DFT results

Crystal & Space group & Theory & Remark & Result & experiment \\
\hline
trigonal ScGe2SbTe5 & P3m1, no. 156 & rVV10 & - & elastic constant C13 26.91 GPa; elastic constant C33 65.66 GPa; elastic constant C44 25.61 GPa & - \\
rhombohedral lithium aluminum selenide (LiAlSe2) & R3m, no. 160 & PBE+D3(BJ) & - & elastic constant C13 20.55 GPa; elastic constant C33 59.25 GPa; elastic constant C44 12.14 GPa & - \\
trigonal B3PAsSb & P3m1, no. 156 & GGA-PBEsol & - & elastic constant C13 43.12 GPa; elastic constant C33 327.0 GPa; elastic constant C44 103.0 GPa; Poisson's ratio (Hill average) 0.165; Vickers hardness (empirical estimate) 17.26 GPa; longitudinal speed of sound in a polycrystal 7.533 km/s & - \\
tetragonal TiZrCN & P4/mmm, no. 123 & r²SCAN & - & elastic constant C13 115.4 GPa; elastic constant C33 495.7 GPa; elastic constant C44 172.5 GPa; Poisson's ratio (Hill average) 0.208; longitudinal speed of sound in a polycrystal 9.165 km/s; transverse speed of sound in a polycrystal 5.564 km/s & TiZrCN (alloy, Fm-3m): Poisson's ratio 0.21 (sound velocity) \\
hexagonal Ti2NBr & P-6m2, no. 187 & GGA-PBE & - & elastic constant C13 44.74 GPa; elastic constant C33 254.8 GPa; elastic constant C44 50.32 GPa & - \\
ZrHfN2 & P4/mmm & GGA-PBE & - & elastic constant C13 112.9 GPa; elastic constant C33 562.0 GPa; elastic constant C44 117.4 GPa; Poisson's ratio (Hill average) 0.253; longitudinal speed of sound in a polycrystal 6.687 km/s; transverse speed of sound in a polycrystal 3.843 km/s & - \\
Lu2GaAlO6 & R3 & r²SCAN & - & elastic constant C13 85.73 GPa; elastic constant C33 187.0 GPa; elastic constant C44 87.24 GPa & - \\
AgNa2N & P4/mmm & GGA-PBEsol & - & elastic constant C13 12.61 GPa; elastic constant C33 189.7 GPa; elastic constant C44 7.57 GPa; Poisson's ratio (Hill average) 0.296; longitudinal speed of sound in a polycrystal 4.460 km/s; transverse speed of sound in a polycrystal 2.400 km/s & - \\
rhombohedral Cu3AgOS & R3m, no. 160 & PBE+U+D3 & - & elastic constant C13 83.55 GPa; elastic constant C33 143.7 GPa; elastic constant C44 7.18 GPa; Poisson's ratio (Hill average) 0.445; longitudinal speed of sound in a polycrystal 3.539 km/s; transverse speed of sound in a polycrystal 1.118 km/s & - \\
trigonal SnSi5C6 & P3m1, no. 156 & GFN1-xTB (tight binding) & - & elastic constant C13 82.64 GPa; elastic constant C33 424.8 GPa; elastic constant C44 96.80 GPa; Poisson's ratio (Hill average) 0.244; Vickers hardness (empirical estimate) 18.76 GPa; longitudinal speed of sound in a polycrystal 9.628 km/s & - \\
CdHgS2 & P4/mmm & GGA-PBE & - & elastic constant C13 55.58 GPa; elastic constant C33 96.85 GPa; elastic constant C44 27.03 GPa & - \\
GaSbCl3I3 & P3 & PBE+D3(BJ) & - & elastic constant C13 2.75 GPa; elastic constant C33 16.88 GPa; elastic constant C44 2.60 GPa; Poisson's ratio (Hill average) 0.283 & - \\
tetragonal TiVCN & P4/mmm, no. 123 & DFT-LDA & - & elastic constant C13 142.9 GPa; elastic constant C33 751.2 GPa; elastic constant C44 208.9 GPa; Poisson's ratio (Hill average) 0.222; longitudinal speed of sound in a polycrystal 10.36 km/s; transverse speed of sound in a polycrystal 6.196 km/s & - \\
α-Ti & - & rev-vdW-DF2 & - & elastic constant C13 83.23 GPa; elastic constant C33 193.3 GPa; elastic constant C44 38.65 GPa & C13 66 GPa (experimental value quoted from Landolt-Börnstein), C33 180.7 GPa (single crystal, 300 K), C44 46.5 GPa (α (hcp), single crystal, 298 K) \\
trigonal magnesium zinc oxide (MgZn2O3) & P3m1, no. 156 & GGA-PBEsol & - & elastic constant C13 101.0 GPa; elastic constant C33 186.8 GPa; elastic constant C44 40.04 GPa; Poisson's ratio (Hill average) 0.359; longitudinal speed of sound in a polycrystal 6.347 km/s; transverse speed of sound in a polycrystal 2.976 km/s & - \\
trigonal Zn3HgS2Se2 & P3m1, no. 156 & PBE+D4 & - & elastic constant C13 41.64 GPa; elastic constant C33 116.8 GPa; elastic constant C44 20.40 GPa; Poisson's ratio (Hill average) 0.334; longitudinal speed of sound in a polycrystal 4.101 km/s; transverse speed of sound in a polycrystal 2.049 km/s & - \\
tetragonal NiCu2Hg intermetallic & P4/mmm, no. 123 & DFT-LDA & - & elastic constant C13 147.0 GPa; elastic constant C33 230.5 GPa; elastic constant C44 82.65 GPa; Poisson's ratio (Hill average) 0.340; longitudinal speed of sound in a polycrystal 4.554 km/s; transverse speed of sound in a polycrystal 2.243 km/s & - \\
rhombohedral lithium tantalum niobium oxide (Li2TaNbO6) & R-3, no. 148 & GGA-PBE & - & elastic constant C13 96.38 GPa; elastic constant C33 274.9 GPa; elastic constant C44 109.9 GPa; Poisson's ratio (Hill average) 0.219; longitudinal speed of sound in a polycrystal 6.814 km/s; transverse speed of sound in a polycrystal 4.088 km/s & - \\
hexagonal Be2Li2AsSb & P-6m2, no. 187 & GGA-PBEsol & - & elastic constant C13 12.23 GPa; elastic constant C33 37.74 GPa; elastic constant C44 17.18 GPa; Poisson's ratio (Hill average) 0.215; longitudinal speed of sound in a polycrystal 4.833 km/s; transverse speed of sound in a polycrystal 2.913 km/s & - \\
epsilon-Fe & - & GGA-PBE & doubtful & elastic constant C13 147.9 GPa; elastic constant C33 599.6 GPa; elastic constant C44 167.5 GPa; Poisson's ratio (Hill average) 0.240; longitudinal speed of sound in a polycrystal 7.650 km/s; transverse speed of sound in a polycrystal 4.473 km/s & Fe (Im-3m): Poisson's ratio 0.3 (298 K), longitudinal speed of sound 5900 m/s (298 K); Fe (phase not stated): transverse speed of sound 3240 m/s (polycrystal, 293 K, isotropic, unbounded solid) \\
tetragonal mercury scandium sulfide (HgSc2S4) & P-42m, no. 111 & GGA-PBE & - & elastic constant C13 21.19 GPa; elastic constant C33 30.92 GPa; elastic constant C44 13.12 GPa; Poisson's ratio (Hill average) 0.329; longitudinal speed of sound in a polycrystal 3.324 km/s; transverse speed of sound in a polycrystal 1.677 km/s & - \\
Sc2Ge2Se5 & P-3m1 & DFT-LDA & - & elastic constant C13 21.58 GPa; elastic constant C33 62.71 GPa; elastic constant C44 15.64 GPa & - \\
trigonal Al4TeSe2S & P3m1, no. 156 & PBE+D3(BJ) & - & elastic constant C13 9.99 GPa; elastic constant C33 36.69 GPa; elastic constant C44 9.26 GPa & - \\
rhombohedral lead lanthanum titanium oxide (PbLa2TiO6) & R-3, no. 148 & GGA-PBE & - & elastic constant C13 37.35 GPa; elastic constant C33 137.8 GPa; elastic constant C44 32.19 GPa; Poisson's ratio (Hill average) 0.306; longitudinal speed of sound in a polycrystal 4.672 km/s; transverse speed of sound in a polycrystal 2.470 km/s & - \\